{"formula": "ordered Na₀.₅Li₀.₅S", "sg": "P3m1", "xc": "PBEsol+D3", "conduction-band effective mass [m0]": 0.52}
{"formula": "AsPbSe", "case": "sheet", "xc": "PET-OMAD-S (machine-learned potential)", "formation energy [eV/atom]": 0.11}
{"formula": "Zn8S7Se", "sg": "P3m1", "xc": "PBEsol", "mean atomic volume [A^3/atom]": 19.6}
{"formula": "ordered Ta₀.₅Nb₀.₅N", "sg": "P3m1", "xc": "PBE", "unit-cell parameter a [Å]": 3.169, "unit-cell parameter c [Å]": 6.060, "mass density [g/cc]": 9.511, "average nearest-neighbour interatomic distance [Å]": 1.983}
{"formula": "double perovskite BYNO", "case": "uniaxial strain ε = -3% along [111]", "xc": "MACE-MPA-0 (machine-learned potential)", "mean atomic volume [A^3/atom]": 15.5, "lab value": "unstrained Ba2YNbO6 (Fm-3m): volume 14.99 Å³/atom (diffraction)"}
{"formula": "VReSe2S2", "case": "sheet, +1% uniaxial strain in its plane, at right angles to a shortest lattice vector", "xc": "PBE", "in-plane transverse strain [%]": -0.217}
{"formula": "ordered Hg₀.₅Cd₀.₅Se", "sg": "P3m1", "xc": "PBE", "arithmetic mean of the Voigt and Reuss shear moduli [GPa]": 13.69, "Hill-averaged Young's modulus [GPa]": 37.18, "C11 [GPa]": 63.30, "C12 [GPa]": 37.50, "C13 [GPa]": 29.86, "C33 [GPa]": 72.33}
{"formula": "BaMnPAs", "sg": "I4/mmm", "case": "+0.8% biaxial strain in the (110) plane", "xc": "PBEsol", "mean atomic volume [A^3/atom]": 22.4}
{"formula": "ordered CGe₀.₅Si₀.₅", "sg": "R3m", "xc": "r2SCAN", "remark": "doubtful: it includes the strain energy of another functional's geometry", "formation energy [eV/atom]": 0.00}
{"formula": "InO₆Pb₂V", "sg": "P4/mmm", "case": "under 4 GPa pressure", "xc": "PBE", "unit-cell parameter a [Å]": 4.049, "unit-cell parameter c [Å]": 7.988, "mass density [g/cc]": 8.575, "average nearest-neighbour interatomic distance [Å]": 2.109, "mean distance between the indium site and the 6 closest atoms [Å]": 2.086}
{"formula": "Ge₉Pb", "sg": "Imm2", "xc": "PBE", "bulk modulus B_0 [GPa]": 53}
{"formula": "AgCuLa₂Si₂", "sg": "P6̄m2", "case": "uniaxial strain ε = -0.8% along [0001]", "xc": "LDA", "calculated energy gap [eV]": 0.00}
{"formula": "W4MoN5", "sg": "P-6m2", "xc": "r2SCAN+rVV10", "electronic density of states near the Fermi level (within about 0.2 eV) [states/eV per atom]": 0.541}
{"formula": "SeSnTe", "case": "sheet", "xc": "r2SCAN", "remark": "doubtful: the gap is so narrow that the bands may be crossed or inverted", "calculated energy gap [eV]": 0.12}
{"formula": "Sr2HfPbO6", "sg": "P4/mmm", "xc": "PBE", "calculated smallest valence-to-conduction band gap at the same k-point [eV]": 1.386}
{"formula": "γ-P3N5", "sg": "Imm2", "case": "+2.4% biaxial strain in the (001) plane", "xc": "PBEsol+D3(BJ)", "calculated smallest valence-to-conduction band gap at the same k-point [eV]": 2.792}
{"formula": "Al₄Cu₄Ga₄Gd", "sg": "I4/mmm", "xc": "PBE+U", "formation energy [eV/atom]": -0.27}
{"formula": "WMoSe2Te2", "sg": "P-6m2", "case": "+2.4% biaxial strain in the (0001) plane", "xc": "r2SCAN+rVV10", "remark": "doubtful: the gap is so narrow that the bands may be inverted", "conduction-band effective mass [m0]": 0.63}
{"formula": "AlGa₃In₂N₆", "sg": "P3m1", "case": "biaxially strained by +0.8% in the (112̄0) plane", "xc": "PBE", "conduction-band effective mass [m0]": 0.09}
{"formula": "As₂Ni₆P", "sg": "P6̄", "case": "+2.25% biaxial strain parallel to (0001), zero out-of-plane strain", "xc": "PBEsol", "average nearest-neighbour interatomic distance [Å]": 2.298, "distance from nickel to the closest atom in its first coordination shell [Å]": 2.233, "longest Ni–neighbour distance in the first coordination sphere [Å]": 2.930}
{"formula": "Cl₆CuK₃Na", "sg": "R3̄m", "xc": "PET-OMat-S (machine-learned potential)", "remark": "without LO-TO splitting", "maximum zone-center phonon frequency (no LO-TO splitting) [1/cm]": 204}
{"formula": "anti-PbCl2-type rubidium sulfide", "xc": "r2SCAN", "calculated smallest valence-to-conduction band gap at the same k-point [eV]": 2.586}
{"formula": "magnetite (ferroferric oxide)", "case": "+1.6% biaxial strain parallel to (001), zero out-of-plane strain", "xc": "PBE", "net magnetic moment μ [μB/atom]": 0.57, "lab value": "unstrained Fe3O4 (Fd-3m): saturation moment per atom 0.586 μB (approximate)"}
{"formula": "AgGeY", "sg": "P6̄2m", "case": "uniaxial strain ∥ [112̄0]: -3%, transverse dimensions constant", "xc": "PBE", "remark": "doubtful: the k-mesh, or the interpolation on it, may be too coarse", "electronic density of states near the Fermi level (within about 0.2 eV) [states/eV per atom]": 0.137}
{"formula": "WHfSe4", "case": "sheet", "xc": "vdW-DF-C09", "electronic density of states near the Fermi level (within about 0.2 eV) [states/eV per atom]": 0.509}
{"formula": "CuMg₂", "sg": "Fddd", "case": "uniaxial strain ∥ [010]: +2%, transverse dimensions constant", "xc": "r2SCAN", "average nearest-neighbour interatomic distance [Å]": 2.683, "distance from magnesium to the closest atom in its first coordination shell [Å]": 2.707, "longest Mg–neighbour distance in the first coordination sphere [Å]": 3.426}
{"formula": "cubic STO", "case": "starting from the Pm-3m structure", "xc": "SevenNet-l3i5 (machine-learned potential)", "relative energy vs. the P4mm polymorph [meV/atom]": 1.18}
{"formula": "vanadium nitride", "sg": "Fm3̄m", "xc": "PBEsol", "bulk modulus B_0 [GPa]": 346, "lab value": "VN (B1, Fm-3m): bulk modulus 268 GPa (film on MgO substrate)"}
{"formula": "theta-tantalum nitride", "xc": "PBE", "remark": "without LO-TO splitting", "maximum zone-center phonon frequency (no LO-TO splitting) [1/cm]": 533}
{"formula": "Ca₃Sn₂Y₃", "sg": "Pmmm", "xc": "PBE", "remark": "without LO-TO splitting", "maximum zone-center phonon frequency (no LO-TO splitting) [1/cm]": 216}
{"formula": "ordered Sn₀.₂Si₀.₈C", "sg": "P3m1", "xc": "GW (G0W0 from PBE)", "calculated energy gap [eV]": 1.31}
{"formula": "Cu₃Pt₇", "sg": "C2", "xc": "revPBE", "remark": "doubtful: it includes the strain energy of another functional's geometry", "formation energy [eV/atom]": -0.06}